Calculated properties

Compound & Space group & Method & Volume [Å³/atom] & measured \\
\hline
C$_{12}$H$_{28}$O$_{4}$P$_{2}$Se$_{4}$ & P$\bar{1}$ & r2SCAN+rVV10 & 10.6 & - \\
CsTlHI3 & Cmcm & r2SCAN+rVV10 & 43.4 & - \\
Ga$_{2}$OY$_{4}$ & I4/mmm & r2SCAN & 23.1 & - \\
GdO$_{8}$Se$_{2}$V & P2$_{1}$/m & r2SCAN & 13.3 & volume 13.28 Å³/atom (293 K, diffraction) \\
In$_{2}$NSr$_{6}$ & Fm$\bar{3}$m & r2SCAN & 34.5 & - \\
AlV$_{6}$W & Amm2 & r2SCAN & 13.8 & - \\
FeLaSc$_{2}$ & P4/mmm & r2SCAN & 23.6 & - \\
AgDyRaS$_{3}$ & C2/m & r2SCAN+rVV10 & 25.2 & - \\